First-principles data

SnZn$_6$ (R-3m)
functional: HSE06 hybrid DFT
remark: doubtful: it includes the strain energy of another functional's geometry
formation enthalpy: 0.14 eV/atom

stannite SnHgCu$_2$S$_4$, -4.5% axial strain in the [100] direction
functional: r2SCAN meta-GGA
lattice constant c: 11.13 Å
D$_{calc}$: 5.640 g/cm3
average nearest-neighbor distance ⟨d$_{NN}$⟩: 2.351 Å
shortest Cu–X distance (X in the first shell): 2.301 Å
longest center-to-vertex distance in the Cu coordination polyhedron: 2.301 Å
average transverse strain: 1.868 %
expt.: unstrained SnHgCu2S4 (stannite, I-42m): a = 5.566, c = 10.88 Å (300 K); unstrained SnHgCu2S4 (tetragonal, I-42m): density = 5.66 g/cm³ (calculated from X-ray cell)

ScYN$_2$ (C2/m)
functional: r2SCAN meta-GGA
directionally averaged hole effective mass (harmonic mean): 0.373 m_e
ΔE relative to the C2 configuration: -0.383 meV per atom

Mn$_2$NbTe$_6$ (C2/m)
functional: rVV10
D$_{calc}$: 6.719 g/cm3
average nearest-neighbor distance ⟨d$_{NN}$⟩: 2.676 Å
a: 15.07 Å
cell parameter along the b axis: 3.771 Å
lattice constant c: 8.949 Å
angle β between the conventional lattice vectors a and c: 109.7 °

Y5Ti3N8 (R-3m), C2/m order with 50% unlike pairs
functional: r2SCAN meta-GGA
N(E) within ~0.4 eV of E$_F$: 0.278 states/eV per atom
ΔE relative to the R-3m configuration: 0.000 meV per atom

AuLaTe$_2$ (Pc)
functional: MACE-MPA-0+D3(BJ) (machine-learned potential)
mean atomic volume: 36.0 Å³/atom

ZrIrTe$_4$ (P2/m)
functional: rVV10
mean atomic volume: 28.9 Å³/atom

Zn$_2$Hg$_2$CdTe$_5$ (R3m)
functional: r2SCAN meta-GGA
D$_{calc}$: 6.523 g/cm3
average nearest-neighbor distance ⟨d$_{NN}$⟩: 2.733 Å
a: 4.514 Å
lattice constant c: 111.0 Å
mean bond length between the Te site and its 4 nearest neighbours: 2.770 Å

TaNaI6 (C2/m, #12), -2% biaxial strain in the (010) plane
functional: mTASK
calculated energy band gap: 1.79 eV

fluorite-type lead dioxide
functional: TM
remark: doubtful: it includes the strain energy of another functional's geometry
formation enthalpy: -0.90 eV/atom
expt.: PbO2 (tetragonal, P42/mnm): formation enthalpy = -274.5 kJ/mol (298 K)

Sc$_2$Y$_2$Ge$_2$N (I4/mmm)
functional: PET-OMAD-S (machine-learned potential)
elastic stiffness constant C$_{44}$: 46.24 GPa
isotropic Poisson ratio (VRH): 0.225
longitudinal sound speed in the polycrystalline material: 5.783 km s⁻¹
transverse wave speed c$_T$ in a polycrystalline solid: 3.446 km s⁻¹
Debye temperature Θ$_D$ from the average sound velocity: 422.6 K

CoNi (Pmma), at 9 GPa
functional: PBEsol+SOC
N(E) within ~0.4 eV of E$_F$: 1.073 states/eV per atom
largest on-site spin moment: 1.657 Bohr magnetons
maximum absolute m$_{orb}$ over all atomic sites: 0.068 Bohr magnetons
expt.: CoNi (alloy, Fm-3m) at ambient pressure: ordered moment = 1.8 μB (for Co, neutron diffuse scattering)

CuFeBr2I2 (P1), +2% biaxial strain in the (001) plane
functional: HSE03
remark: doubtful
m$_e$*: 7.61 m_e

Ga$_4$InN$_5$ (Cm), at 1.5 GPa
functional: DFT (PBEsol)
m$_e$*: 0.12 m_e

Ca2LaInCu2Se6 (Pm)
functional: HSE06 hybrid DFT
calculated energy band gap: 1.16 eV

PtZrSi (Pnma), +2% axial strain in the [001] direction
functional: DFT (PBEsol)
ΔE vs. the undeformed cell: 5.717 meV per atom
uniaxial stress (tension positive): 5.573 GPa